PBEsol predicts that NiAuO2 (P63/mmc) has a density of states within about 0.2 eV of the Fermi energy of 0.540 states/eV per atom, a spin polarization near EF of 59.19 % and a maximum local spin moment of 0.647 Bohr magnetons.

WC predicts that L10 PtZn (P4/mmm) has a density of states within about 0.2 eV of the Fermi energy of 0.223 states/eV per atom and a mean Fermi speed of 11.06 10⁵ m/s.

PBE+SOC gives Heusler InCu2Lu a density of states within about 0.2 eV of the Fermi energy of 0.332 states/eV per atom and a mean Fermi speed of 7.098 10⁵ m/s.

BLYP predicts that RhZr2 (I4/mcm) has a density of states within about 0.2 eV of the Fermi energy of 1.479 states/eV per atom.

PBE gives β-FeB (Pnma) (+2% biaxial strain in the (001) plane) a density of states within about 0.2 eV of the Fermi energy of 0.798 states/eV per atom, a spin polarization near EF of -69.42 %, a maximum local spin moment of 1.264 Bohr magnetons and an avg. in-plane stress (+ = tension) of 9.622 GPa. Experiment gives unstrained FeB (Pnma) an ordered moment of 1.1 μB (for Fe, 4 K, magnetisation).

r2SCAN gives Li4NiHg2Sn (R3m) (+1.6% uniaxial strain along [0001]) a density of states within about 0.2 eV of the Fermi energy of 0.327 states/eV per atom, a strain-induced change in total energy of 1.010 meV atom⁻¹ and a uniaxial stress (+ tensile, − compressive) of 1.274 GPa.

rev-vdW-DF2 gives Zr2PO (R-3m) (at 7.5 GPa) a density of states within about 0.2 eV of the Fermi energy of 0.531 states/eV per atom and a mean Fermi speed of 5.354 10⁵ m/s.

MS2 predicts that Ni6VNb (C2/m) has a density of states within about 0.2 eV of the Fermi energy of 0.527 states/eV per atom.